DFT results

Within HSE06 hybrid DFT, C30H41KO6Si (R3m) is found to have a calculated smallest direct gap of 3.92 eV and a calculated band gap including spin-orbit coupling of 3.90 eV.
AgSnH2F8 (P-1) was studied in HSE06 hybrid DFT, where its calculated smallest direct gap equals 3.23 eV and its calculated band gap including spin-orbit coupling equals 3.16 eV.
Within HSE06 hybrid DFT, BaRu2O6 (P-31m) is found to have a calculated smallest direct gap of 2.28 eV.
RbCu(SO4)2 (P-1) was studied in HSE06 hybrid DFT, where its calculated smallest direct gap equals 2.20 eV and its calculated band gap including spin-orbit coupling equals 2.16 eV.
Tl2PbCrCl6 (P-1) was studied in HSE06 hybrid DFT, where its calculated smallest direct gap equals 2.80 eV and its calculated band gap including spin-orbit coupling equals 2.68 eV.
CaVBr4 (C2/m) was studied in HSE06 hybrid DFT, where its calculated smallest direct gap equals 4.15 eV.
NaErO2 (C2/c) was studied in HSE06 hybrid DFT (remark: 4f levels left out), where its calculated smallest direct gap equals 5.87 eV.
Within HSE06 hybrid DFT, C11H14O3 (P1) is found to have a calculated smallest direct gap of 5.70 eV and a calculated band gap including spin-orbit coupling of 5.67 eV.
NaLiU2S5 (I4/m) was studied in HSE06 hybrid DFT, where its calculated smallest direct gap equals 1.84 eV.
Ca6N3HCl2 (P-3m1) was studied in HSE06 hybrid DFT, where its calculated smallest direct gap equals 3.28 eV and its calculated band gap including spin-orbit coupling equals 3.28 eV.
Within r2SCAN meta-GGA, PbMg(BO3)2 (R-3) is found to have a calculated smallest direct gap of 2.73 eV and a calculated band gap including spin-orbit coupling of 2.53 eV.
Within HSE06 hybrid DFT, PuMnBe2H8 (P-31m) is found to have a calculated smallest direct gap of 2.65 eV.
Ac2RuO6 (P2_1/c) was studied in HSE06 hybrid DFT, where its calculated smallest direct gap equals 1.18 eV.
Within HSE06 hybrid DFT, K2Tl2SnO6 (C2/m) is found to have a calculated smallest direct gap of 2.51 eV, a calculated band gap including spin-orbit coupling of 2.46 eV and a calculated direct gap Eg,dir with spin-orbit coupling included of 2.50 eV.
PbZnF6 (R-3) was studied in HSE06 hybrid DFT, where its calculated smallest direct gap equals 4.09 eV, its calculated band gap including spin-orbit coupling equals 4.10 eV and its calculated direct gap Eg,dir with spin-orbit coupling included equals 4.10 eV.
NaPbCd2Cl8 (P2/m) was studied in HSE06 hybrid DFT, where its calculated smallest direct gap equals 1.36 eV.
nickel manganite (NiMn2O4) (Imma) was studied in GW (G0W0 from r2SCAN), where its calculated smallest direct gap equals 1.20 eV, its calculated band gap including spin-orbit coupling equals 1.08 eV, its energy separation between the spin-up and spin-down valence band maxima equals 0.23 eV, its CBM splitting between the two spin channels equals 0.68 eV, its Z_VBM equals 0.64 and its QP renormalization factor Z_CBM equals 0.66.
SrTb2Se4 (Pnma) was studied in r2SCAN+rVV10 (remark: 4f levels left out), where its calculated smallest direct gap equals 1.71 eV.
FrV(PO4)2 (C2/m) was studied in r2SCAN+U, where its calculated smallest direct gap equals 1.35 eV, its calculated band gap including spin-orbit coupling equals 1.31 eV and its calculated direct gap Eg,dir with spin-orbit coupling included equals 1.34 eV.
KSc5Po8 (C2/m) was studied in r2SCAN+rVV10, where its calculated smallest direct gap equals 0.50 eV and its calculated band gap including spin-orbit coupling equals 0.00 eV.
Within r2SCAN+rVV10, (C6H4O2)(C6I2F4) (P-1) is found to have a calculated smallest direct gap of 1.24 eV and a calculated band gap including spin-orbit coupling of 1.04 eV.
Within HSE06 hybrid DFT, CsFeSbCl6 (C2) is found to have a calculated smallest direct gap of 3.70 eV and a calculated band gap including spin-orbit coupling of 3.54 eV.
niobium tetrafluoride (NbF4) (I4/mmm) was studied in HSE06 hybrid DFT, where its calculated smallest direct gap equals 2.65 eV.
Cs3LaNp2Te6 (C2/m) was studied in HSE06 hybrid DFT, where its calculated smallest direct gap equals 1.90 eV.
Within HSE06 hybrid DFT, Li3Dy2HoSe6 (C2/m) (remark: 4f levels left out) is found to have a calculated smallest direct gap of 2.96 eV.
Within HSE06 hybrid DFT, C12H10CoN6O6 (P2_1/c) is found to have a calculated smallest direct gap of 3.81 eV.
Within r2SCAN+rVV10, LiSn2As3 (Cc) is found to have a calculated smallest direct gap of 0.61 eV and a calculated band gap including spin-orbit coupling of 0.57 eV.
Within HSE06 hybrid DFT, Sr2ScO3Cl (P4/nmm) is found to have a calculated smallest direct gap of 5.79 eV and a calculated band gap including spin-orbit coupling of 5.48 eV.
Experiment gives YOF (R-3m) a band gap of 7.2 eV (powder). Within GW (G0W0 from r2SCAN), yttrium oxyfluoride (YOF) (P2_1/c) is found to have a calculated smallest direct gap of 7.65 eV, a Z_VBM of 0.79, a QP renormalization factor Z_CBM of 0.87, a calculated band gap including spin-orbit coupling of 7.51 eV and a calculated direct gap Eg,dir with spin-orbit coupling included of 7.65 eV.
Within HSE06 hybrid DFT, CsCeCdS3 (Cmcm) is found to have a calculated smallest direct gap of 3.46 eV.
Ba8Cr3N8 (C2/m) was studied in HSE06 hybrid DFT, where its calculated smallest direct gap equals 0.35 eV.
FrCoVF6 (C2/m) was studied in r2SCAN+U, where its calculated smallest direct gap equals 1.67 eV and its calculated band gap including spin-orbit coupling equals 1.65 eV.